{"formula": "Nb2S5", "sg": "Pbam, #55", "xc": "PBE", "remark": "without LO-TO splitting", "highest phonon wavenumber at q = 0 (without LO–TO splitting) [cm-1]": 479}
{"formula": "Sc2O3", "sg": "R-3c, #167", "xc": "PBE", "remark": "without LO-TO splitting", "highest phonon wavenumber at q = 0 (without LO–TO splitting) [cm-1]": 623, "experimental value": "Sc2O3 (Ia-3): highest zone-centre phonon = 669 cm⁻¹ (powder, Raman)"}
{"formula": "Sc3In2N5", "sg": "I4/mmm", "case": "+1% biaxial strain in the (001) plane", "xc": "PBE", "remark": "without LO-TO splitting", "highest phonon wavenumber at q = 0 (without LO–TO splitting) [cm-1]": 617}
{"formula": "orthorhombic RuB2", "case": "biaxial ε∥ = +2.4%, (001) plane", "xc": "r2SCAN", "remark": "without LO-TO splitting", "highest phonon wavenumber at q = 0 (without LO–TO splitting) [cm-1]": 748}
{"formula": "AlNi2W", "sg": "Fm-3m, #225", "xc": "r2SCAN", "remark": "without LO-TO splitting", "highest phonon wavenumber at q = 0 (without LO–TO splitting) [cm-1]": 313}
{"formula": "ordered PbS0.5Se0.5", "sg": "P4/mmm, #123", "xc": "TPSS", "remark": "without LO-TO splitting", "highest phonon wavenumber at q = 0 (without LO–TO splitting) [cm-1]": 95}
{"formula": "Al3Zr3Lu2", "sg": "Amm2, #38", "xc": "SevenNet-0 (machine-learned potential)", "remark": "doubtful: it relaxed to a cell whose proportions differ from the given one's by over 8%; without LO-TO splitting", "highest phonon wavenumber at q = 0 (without LO–TO splitting) [cm-1]": 275}
{"formula": "Sb2Te3", "case": "sheet, -1% biaxial strain in its plane", "xc": "LDA", "remark": "without LO-TO splitting", "highest phonon wavenumber at q = 0 (without LO–TO splitting) [cm-1]": 184}
{"formula": "SnPbO2", "sg": "P4/nmm, #129", "case": "+1.6% (001) biaxial strain, out-of-plane dimension fixed", "xc": "PBE+D3(BJ)", "remark": "without LO-TO splitting", "highest phonon wavenumber at q = 0 (without LO–TO splitting) [cm-1]": 466}
{"formula": "Ga8P5Bi2Sb", "sg": "R3m, #160", "xc": "PET-OMAD-S (machine-learned potential)", "remark": "without LO-TO splitting", "highest phonon wavenumber at q = 0 (without LO–TO splitting) [cm-1]": 351}
{"formula": "ZrSi5C6", "sg": "P3m1", "xc": "PBE", "remark": "without LO-TO splitting", "highest phonon wavenumber at q = 0 (without LO–TO splitting) [cm-1]": 882}
{"formula": "GaB3N2Sb2", "sg": "Pmm2, #25", "xc": "rVV10", "remark": "without LO-TO splitting", "highest phonon wavenumber at q = 0 (without LO–TO splitting) [cm-1]": 1336}
{"formula": "Pd5AuSn2", "sg": "Amm2", "xc": "PET-OMat-S (machine-learned potential)", "remark": "without LO-TO splitting", "highest phonon wavenumber at q = 0 (without LO–TO splitting) [cm-1]": 182}
{"formula": "MoTe2", "case": "two-dimensional structure, both in-plane lattice constants changed by +2.4%", "xc": "PET-OMat-S (machine-learned potential)", "remark": "without LO-TO splitting", "highest phonon wavenumber at q = 0 (without LO–TO splitting) [cm-1]": 284}
{"formula": "wurtzite BAs", "sg": "P63mc, #186", "xc": "PBEsol", "remark": "without LO-TO splitting", "highest phonon wavenumber at q = 0 (without LO–TO splitting) [cm-1]": 701, "experimental value": "BAs (zinc blende, F-43m): highest zone-centre phonon = 698 cm⁻¹ (single crystal, 294 K, Raman spectroscopy)"}
{"formula": "HfVCN", "sg": "P3m1", "xc": "SevenNet-l3i5 (machine-learned potential)", "remark": "without LO-TO splitting", "highest phonon wavenumber at q = 0 (without LO–TO splitting) [cm-1]": 821}
{"formula": "AlGaInP3", "sg": "P3m1, #156", "xc": "GFN1-xTB (tight binding)", "remark": "without LO-TO splitting", "highest phonon wavenumber at q = 0 (without LO–TO splitting) [cm-1]": 388}
{"formula": "Hg3S2Se", "sg": "P3m1, #156", "case": "P = 4 GPa", "xc": "LDA", "remark": "without LO-TO splitting", "highest phonon wavenumber at q = 0 (without LO–TO splitting) [cm-1]": 305}
{"formula": "Mn3LiRbO6", "sg": "C2, #5", "xc": "SevenNet-0+D3(BJ) (machine-learned potential)", "remark": "without LO-TO splitting", "highest phonon wavenumber at q = 0 (without LO–TO splitting) [cm-1]": 572}
{"formula": "zinc-blende InAs", "sg": "F-43m, #216", "xc": "PBEsol", "remark": "without LO-TO splitting", "highest phonon wavenumber at q = 0 (without LO–TO splitting) [cm-1]": 208, "experimental value": "highest zone-centre phonon = 214.8 cm⁻¹"}
{"formula": "Ga2CaAs2", "sg": "R-3m, #166", "xc": "r2SCAN", "remark": "without LO-TO splitting", "highest phonon wavenumber at q = 0 (without LO–TO splitting) [cm-1]": 286}
{"formula": "Sb2SeTe2", "case": "two-dimensional structure, uniaxially strained by -0.5% along a shortest lattice vector", "xc": "MACE-MPA-0 (machine-learned potential)", "remark": "without LO-TO splitting", "highest phonon wavenumber at q = 0 (without LO–TO splitting) [cm-1]": 188}
{"formula": "GaIn2P2Sb", "sg": "P3m1, #156", "xc": "PET-OMAD-S (machine-learned potential)", "remark": "without LO-TO splitting", "highest phonon wavenumber at q = 0 (without LO–TO splitting) [cm-1]": 333}
{"formula": "YPaO4", "sg": "I41/amd", "case": "+3% biaxial strain in the (001) plane", "xc": "PBEsol", "remark": "without LO-TO splitting", "highest phonon wavenumber at q = 0 (without LO–TO splitting) [cm-1]": 635}
{"formula": "ferroelectric NaNO2", "case": "+1.6% [010] uniaxial strain", "xc": "CHGNet 0.3.0 (machine-learned potential)", "remark": "without LO-TO splitting", "highest phonon wavenumber at q = 0 (without LO–TO splitting) [cm-1]": 1265, "experimental value": "unstrained NaNO2 (Imm2): highest zone-centre phonon = 1327 cm⁻¹ (powder, Raman)"}
{"formula": "GeZrO4", "sg": "Cmmm, #65", "case": "-1% [010] uniaxial strain", "xc": "PBEsol", "remark": "without LO-TO splitting", "highest phonon wavenumber at q = 0 (without LO–TO splitting) [cm-1]": 795, "experimental value": "unstrained GeZrO4 (I41/a): highest zone-centre phonon = 802 cm⁻¹ (powder, Raman spectroscopy)"}
{"formula": "WMoS2Se2", "sg": "P-6m2", "case": "at 4 GPa", "xc": "PBE+D3(BJ)", "remark": "without LO-TO splitting", "highest phonon wavenumber at q = 0 (without LO–TO splitting) [cm-1]": 465}
{"formula": "Ta2LiKS6", "sg": "R3, #146", "xc": "MACE-MPA-0 (machine-learned potential)", "remark": "without LO-TO splitting", "highest phonon wavenumber at q = 0 (without LO–TO splitting) [cm-1]": 463}
{"formula": "ReO3-type WO3", "case": "biaxial ε∥ = +0.75%, (001) plane", "xc": "BLYP", "remark": "without LO-TO splitting", "highest phonon wavenumber at q = 0 (without LO–TO splitting) [cm-1]": 560}
{"formula": "InBi3SeTe5", "sg": "Cm, #8", "xc": "GFN1-xTB (tight binding)", "remark": "without LO-TO splitting", "highest phonon wavenumber at q = 0 (without LO–TO splitting) [cm-1]": 194}
{"formula": "ZrSnS4", "sg": "P2/m", "case": "at 2 GPa", "xc": "PBE+D3(BJ)", "remark": "without LO-TO splitting", "highest phonon wavenumber at q = 0 (without LO–TO splitting) [cm-1]": 335}
{"formula": "PbFCl-type YOCl", "case": "+4.5% (110) biaxial strain, out-of-plane dimension fixed", "xc": "PBE", "remark": "without LO-TO splitting", "highest phonon wavenumber at q = 0 (without LO–TO splitting) [cm-1]": 494}